PBEsol predicts that orthorhombic NaLaZr₂O₆ [Pmn2₁, orthorhombic] has a ΔEf of -3.27 eV atom⁻¹. SG4 gives monoclinic Ni₄Sn₃In [Cm, monoclinic] a DOS within ~0.2 eV of EF of 0.493 states/eV per atom. PBEsol gives W [Pm-3n] (-1% uniaxial strain along [111]) a strain energy of 1.758 meV/atom and a σ (uniaxial, tension positive) of -3.019 GPa. PET-OMat-S (machine-learned potential) predicts that monoclinic ZnTi₂Te₄ [C2/m, monoclinic] has a ΔEf of -0.56 eV atom⁻¹. HSE06 predicts that tetragonal NbPt₆Sn [P4/mmm, tetragonal] has a cell volume per atom of 15.9 Å^3/atom. r²SCAN-L gives rhombohedral Sc₄PdPt₂Ga [R-3m, rhombohedral] a cell volume per atom of 18.1 Å^3/atom. rev-vdW-DF2 gives hexagonal NbMoSeTe₃ [P-6m2, hexagonal] a cell volume per atom of 24.6 Å^3/atom. LDA predicts that cubic GeHfO₃ [Pm-3m, cubic] (under 12 GPa pressure) (remark: doubtful) has a hole effective mass mh* harmonically averaged over directions of 1.579 m_0. MEAM (force field) gives tetragonal Ni₃Fe₄ [I4/mmm, tetragonal] a cell volume per atom of 11.6 Å^3/atom. HSE06 gives layered hexagonal MgMoN₂ (shear strain of +3% between the [11-20] and [0001] directions) a theoretical minimum direct band gap of 2.443 eV, a median optical transition energy of 6.252 eV, a strain energy of 4.999 meV/atom and a τ_shear of 5.603 GPa. r²SCAN predicts that ScIn2SiS2 [C2/c] (at 1 GPa) has a lattice parameter a of 6.689 Å, a b lattice parameter of 12.79 Å, a length of lattice vector c of 6.503 Å, a mass per unit volume of 4.688 g/cm^3, an average nearest-neighbor distance of 2.650 Å and a minimum first-shell coordination distance d_min of In of 2.709 Å. PBEsol+D3(BJ) predicts that tetragonal Sr₂Ca₂AsBiO [I4mm, tetragonal] ((110) biaxial strain, ε = +3%) has a strain energy of 16.38 meV/atom and a mean biaxial stress (tension positive) of 3.306 GPa. LAK gives tetragonal Mg₂CdZn₂Se₅ [I-4m2, tetragonal] a theoretical band-gap energy of 2.39 eV. AM05+SOC predicts that C4H12CuN2O6 [C2/c] has a maximum site-projected spin moment of 0.564 Bohr magnetons and a maximum magnitude of the site-projected orbital moment of 0.053 Bohr magnetons. r²SCAN+rVV10 gives orthorhombic GeSe ((001) biaxial strain, ε = -1.5%) a cell volume per atom of 23.5 Å^3/atom. In the lab, unstrained GeSe (Pnma) shows a volume of 22.57 Å³/atom (diffraction). rev-vdW-DF2 predicts that monoclinic PdTeBr [C2/m, monoclinic] (remark: doubtful: the gap is so narrow that the bands may be crossed or inverted) has a theoretical minimum direct band gap of 0.548 eV. r²SCAN gives Pd6MnNiS8 [P2/m] a cell volume per atom of 17.2 Å^3/atom. r²SCAN predicts that hexagonal CrV₂WN₄ [P-6m2, hexagonal] has a ΔEf of -0.87 eV atom⁻¹. PET-OMat-S (machine-learned potential) gives HgCd3S2Se2 [R3m] (remark: without LO-TO splitting) a highest optical phonon frequency at Γ of 266 cm^-1. SG4 gives orthorhombic Ca₈Bi₃SbO₂ [Amm2, orthorhombic] a hole effective mass mh* harmonically averaged over directions of 0.191 m_0. PBEsol gives Cd5Hg2S6Se [R3m] a cell volume per atom of 25.5 Å^3/atom. BLYP gives cubic Rb₂AgRuF₆ [Fm-3m, cubic] a magnetic moment of 0.10 μ_B/atom. WC predicts that tetragonal TaCo₃ [I4/mmm, tetragonal] has a reflectance R at λ = 589 nm of 62.05 %, a n(589 nm) of 4.697, an extinction coefficient at 589 nm of 4.129, a n(193 nm) of 1.125 and an extinction coefficient at 193 nm of 2.520. optB88-vdW predicts that Ni5Ag2Sn [I4/mmm] has a DOS within ~0.2 eV of EF of 0.942 states/eV per atom.